Within rVV10, Nb3Mo9S6AsSe17 (P31m, trigonal) is found to have a density of states within about 0.4 eV of the Fermi level of 0.365 states/eV per atom.
MgHfNi4 (F-43m, cubic) was studied in HSE06, where its density of states within about 0.4 eV of the Fermi level equals 0.474 states/eV per atom.
Within HSE06, Mg3Zr (P4/mmm) is found to have a density of states within about 0.4 eV of the Fermi level of 0.501 states/eV per atom.
Within r2SCAN, a neutral Si-site vacancy (next to 2 Ge and 2 Si) in Ge2SiC (Pm, monoclinic) (supercell size: 24 atoms) (remark: doubtful: the average over energy may be far from the value at the Fermi level itself, and can even change the other way) is found to have a density of states within about 0.4 eV of the Fermi level of 0.125 states/eV per atom.
Within HSE06, a Li dopant on a Mg site (site 1 of 2) in Mg3HfAu4 (P4/mmm, tetragonal) (substitution level 1/12) is found to have a density of states within about 0.4 eV of the Fermi level of 0.386 states/eV per atom.
Within PBEsol, a La dopant on an Y site in Y3Sc2Sb3 (P63/mcm, hexagonal) (16.7% La doping) is found to have a density of states within about 0.4 eV of the Fermi level of 0.866 states/eV per atom.
Within GAM, a neutral Au interstitial in AuSn3 (C2) (32-atom cell) is found to have a density of states within about 0.4 eV of the Fermi level of 0.424 states/eV per atom.
A Pb dopant on an Al site in Ti3Al (I4/mmm, tetragonal) (substitution level 1/9) was studied in HSE03, where its density of states within about 0.4 eV of the Fermi level equals 0.761 states/eV per atom.
Within optPBE-vdW, neutral antisite Pd on the Ca sublattice in Ca2RhPdN (P4/mmm, tetragonal) (supercell size: 40 atoms) is found to have a density of states within about 0.4 eV of the Fermi level of 0.445 states/eV per atom.
Nb2PdSi2 (P4/mbm, tetragonal) was studied in OFR2, where its density of states within about 0.4 eV of the Fermi level equals 0.562 states/eV per atom.
Within GFN1-xTB (tight binding), a Sb dopant on a Ge site in GeSi7 (R-3m, rhombohedral) (biaxially strained by +0.8% in the (0001) plane ({111} in cubic notation), substituted fraction 1/4) is found to have a density of states within about 0.4 eV of the Fermi level of 0.701 states/eV per atom.
Within r2SCAN+D4, ZnIn5Te8 (C2, monoclinic) is found to have a density of states within about 0.4 eV of the Fermi level of 0.420 states/eV per atom.
Within r2SCAN, a neutral Y-site vacancy in Y2TaPd9 (P4/mmm, tetragonal) (supercell size: 24 atoms) is found to have a density of states within about 0.4 eV of the Fermi level of 0.478 states/eV per atom.
Within PBEsol, a Cd dopant on a Ti site (15-fold site) in Mn5Si3-type Ti5Si3 (substitution level 1/20) is found to have a density of states within about 0.4 eV of the Fermi level of 0.697 states/eV per atom.
An Ir dopant on a Fe site in B2 FeAl (substitution level 1/16) was studied in rMS-RPBEl (remark: doubtful), where its density of states within about 0.4 eV of the Fermi level equals 0.691 states/eV per atom, its spin polarisation near the Fermi level equals -39.23 %, its net spin moment of the cell equals 8.881 μB and its largest spin moment on one atom equals 1.752 μB.
Within WC, Mo2AlSiGe2 (Amm2) is found to have a density of states within about 0.4 eV of the Fermi level of 0.406 states/eV per atom.
Within LDA, NbTa3C2 (C2/m, monoclinic) is found to have a density of states within about 0.4 eV of the Fermi level of 0.344 states/eV per atom.
Within LDA, Co6PtNi2Al3 (P-1) is found to have a density of states within about 0.4 eV of the Fermi level of 1.220 states/eV per atom, a spin polarisation near the Fermi level of -44.06 % and a largest spin moment on one atom of 1.116 μB.
Within SG4, In7N6As (P1, triclinic) is found to have a density of states within about 0.4 eV of the Fermi level of 0.064 states/eV per atom.
Within SCAN+rVV10, a Pb dopant on a Bi site in BiInNi2O6 (R3, rhombohedral) (substitution level 1/4) is found to have a density of states within about 0.4 eV of the Fermi level of 0.249 states/eV per atom, a spin polarisation near the Fermi level of 65.28 %, a net spin moment of the cell of 9 μB and a largest spin moment on one atom of 1.416 μB.
Within r2SCAN, a Ga dopant on a Si site (next to 2 Si and 6 Zr) in ZrSi2 (C2/c, monoclinic) (substitution level 1/20) is found to have a density of states within about 0.4 eV of the Fermi level of 0.210 states/eV per atom.
Within HISS, MnGa4 (R-3m) is found to have a density of states within about 0.4 eV of the Fermi level of 0.211 states/eV per atom and a largest spin moment on one atom of 2.958 μB. When MnGa4 (Im-3m) is measured, the ordered moment is 0.8 μB (for Mn, at 1.5 K, by neutron powder diffraction, on a polycrystal).
A neutral Ag-site vacancy (5-fold site) in Ba2YAg3Bi4 (P-4m2, tetragonal) (supercell size: 30 atoms) was studied in r2SCAN, where its density of states within about 0.4 eV of the Fermi level equals 0.359 states/eV per atom.
Pt substituting for Sb (3-fold site) in Sb2AsS2 (C2/m) (1 in 12) was studied in rVV10, where its density of states within about 0.4 eV of the Fermi level equals 0.143 states/eV per atom.